Calculated properties

At the r²SCAN+D3(BJ) level, CSe (No. 62) (pressure: 0.5 GPa) shows a median energy of optical transitions of 4.604 eV. According to mBEEF, V₃Fe₄ (No. 139) (+2% isotropic strain within the (001) plane) (remark: doubtful) has a near-Fermi-level density of states (DOS, window half-width ≈ 0.2 eV) of 0.485 states/eV per atom, a near-E_F spin polarization of 0.82 % and a largest single-site spin moment (m_max) of 2.483 μB. According to r²SCAN, Au₄CdHgBr₈ (No. 38) (remark: doubtful) has a harmonic average of the effective mass of holes over crystal directions of 2.116 m_0. According to PBEsol, Föppl-structure LiO (-0.75% uniaxial strain parallel to [11̄00]) has a volume per atom of 8.0 Å³ per atom. As measured, unstrained LiO (P63/mmc) has a volume of 8.47 Å³/atom (diffraction). According to RS-DDH, CsScTe₂ (No. 194) has a theoretical lowest direct band-gap energy E_dir of 2.135 eV. According to PBEsol, Ca₃GeO₅ (No. 140) has a lowest optical-branch frequency at the BZ center (negative for an imaginary mode) of -146.3 cm-1. At the MS-B86bl level, Pd₂PtC₂ (No. 5) (-4.5% equibiaxial strain in (010), other strain components zero) shows a theoretical band-gap energy of 0.00 eV. At the PBEsol level, MgMoN2 (R-3m) shows a B_0 of 244 GPa.